Thermal expansion at 300 K: calculated and measured

Ti3SiC2 MAX phase. Calculations give 7 10⁻⁶/K with DFT (PBEsol), 6.8 10⁻⁶/K with PBEsol, quasi-harmonic to first order, 7.1 10⁻⁶/K with r2SCAN meta-GGA and 7.06 10⁻⁶/K with r2SCAN, quasi-harmonic to first order. In the lab it is 8.9 10⁻⁶/K (323 to 1473 K).

gamma-Ni. Calculations give 10.9 10⁻⁶/K with r2SCAN meta-GGA. Measurements give 13.3 10⁻⁶/K (annealed) and 13.4 10⁻⁶/K (293 K).

α-Ta5Si3 (I4/mcm). Calculations give 5.8 10⁻⁶/K with r2SCAN meta-GGA. In the lab it is 5.5 10⁻⁶/K (T2, along a, 293 to 1273 K) and 8 10⁻⁶/K (T2, along c, 293 to 1273 K).

Nb5Si3 (I4/mcm). Calculations give 5.9 10⁻⁶/K with r2SCAN meta-GGA. In the lab it is 7.3 10⁻⁶/K and 8.82 10⁻⁶/K.

B1 RbCl. Calculations give 37.78 10⁻⁶/K with DFT (PBEsol), 33.55 10⁻⁶/K with r2SCAN meta-GGA, 41.78 10⁻⁶/K with DFT (PBE), 53.4 10⁻⁶/K with PBEsol, fully quasi-harmonic and 28.05 10⁻⁶/K with DFT-LDA. In the lab it is 36 10⁻⁶/K (NaCl type), 35.4 10⁻⁶/K (300 K), 40.2 10⁻⁶/K (295 K, compiled room-temperature measurements) and 36.1 10⁻⁶/K (300 K).

NaTl-type LiCd (Fd-3m). Calculations give 25.9 10⁻⁶/K with DFT (PBEsol) and 26.54 10⁻⁶/K with PET-OMAD-S (machine-learned potential). Experiment gives 38 10⁻⁶/K (293 K).

chalcopyrite AgInTe2. Calculations give 11.07 10⁻⁶/K with PET-OMAD-S (machine-learned potential), 5.195 10⁻⁶/K with DFT (PBEsol) and 7.234 10⁻⁶/K with r2SCAN meta-GGA. In the lab it is 5.5 10⁻⁶/K and 4.3 10⁻⁶/K (chalcopyrite, polycrystal).

Be2C (Fm-3m). Calculations give 6.9 10⁻⁶/K with a learned potential, quasi-harmonic to first order, on a structure that the potential relaxed and DFT didn't. Measurements give 10.5 10⁻⁶/K (293 to 973 K, mean), 10.8 10⁻⁶/K (antifluorite, 311 to 1255 K), 10.4 10⁻⁶/K (mean from room temperature to between 540 and 980 C) and 10.1 10⁻⁶/K (ceramic, 298 to 872 K, 2 to 12 wt% impurities or additives, over 90% dense).